DFT results

PbBi2Se4 in No. 166 by rev-vdW-DF2 -> cell length a 4.219 angstrom, lattice parameter c 39.59 angstrom, density ρ 7.681 g/cm^3, ⟨d_NN⟩ 2.959 angstrom, avg. interlayer spacing 13.20 angstrom; vs measured: a = 4.16, c = 39.2 Å (electron diffraction)
C49 TiSi2(001) slab, thickness t = 5.3 Å by PET-OMAD-S (machine-learned potential) -> surface formation energy 1.94 J/m^2